{"formula": "ordered Cd₀.₇₅Zn₀.₂₅Se", "sg": "Cm", "xc": "PET-OMAD-S+D3(BJ) (machine-learned potential)", "shear modulus (VRH average) [GPa]": 15.59, "E_Hill [GPa]": 42.91, "Poisson's ratio ν_H in the Hill approximation": 0.376, "polycrystalline longitudinal sound velocity [km/s]": 3.683, "S-wave velocity of the polycrystalline material [km/s]": 1.641, "θ_D from elastic constants [K]": 186.7}
{"formula": "rutile VO₂", "sg": "P4₂/mnm", "xc": "GGA-PBEsol", "DOS within ~0.2 eV of E_F [states/eV per atom]": 0.506, "degree of spin polarisation around E_F [%]": 94.90, "max. atomic spin moment m_s [Bohr magnetons]": 1.008}
{"formula": "AlN", "case": "sheet", "xc": "HSE", "ionisation energy [eV]": 6.05}
{"formula": "(010)-oriented MoP₂ surface", "sg": "Cmc2₁", "case": "t_film = 22.3 Å", "xc": "vdW-DF2", "calculated energy band gap [eV]": 0.00, "experiment": "bulk MoP2 (orthorhombic Cmc21): band gap 0 eV (metallic, no gap)"}
{"formula": "Hf₄CoIr₃Sb₄", "sg": "P4̄3m", "xc": "r²SCAN", "unit-cell edge length a [Å]": 6.232}
{"formula": "Mn2PtNi5", "sg": "P4/mmm", "case": "Cu substituting for Ni (next to 4 Mn and 8 Ni), 5% Cu", "xc": "GGA-PBEsol", "DOS within ~0.4 eV of E_F [states/eV per atom]": 1.083, "degree of spin polarisation around E_F [%]": 16.97, "total magnetic moment per cell [Bohr magnetons]": 36.72, "max. atomic spin moment m_s [Bohr magnetons]": 3.242}
{"formula": "HfTi2VO8", "sg": "Pm", "case": "neutral Ti vacancy (site 1 of 2), 24-atom cell", "xc": "GGA-PBEsol", "remark": "doubtful: the moment doesn't fit the electron count, so bands are partly filled on this k-mesh", "total magnetic moment per cell [Bohr magnetons]": 1.523, "max. atomic spin moment m_s [Bohr magnetons]": 0.481}
{"formula": "NiAs", "sg": "Cmc21", "xc": "LDA", "DOS within ~0.4 eV of E_F [states/eV per atom]": 0.561}
{"formula": "GeBi₂Se₂Te₂", "sg": "R3m", "xc": "rev-vdW-DF2", "unit-cell edge length a [Å]": 4.235, "c-axis length [Å]": 40.36}
{"formula": "BaSr₂PbO", "sg": "P4/mmm", "xc": "r²SCAN", "volume [A^3/atom]": 29.9}
{"formula": "ordered Ta₀.₅Nb₀.₅P", "sg": "Pmm2", "xc": "MACE-MPA-0 (machine-learned potential)", "ΔH_f [eV atom⁻¹]": -0.92}
{"formula": "Pb₃SnTi₂O₉", "sg": "P1", "case": "neutral O monovacancy (site 2 of 6), 45-atom cell, chemical potentials of the pure elements", "xc": "LDA", "remark": "doubtful: it relaxed to a cell whose proportions differ from the given one's by over 8%", "defect formation energy [eV]": 3.49}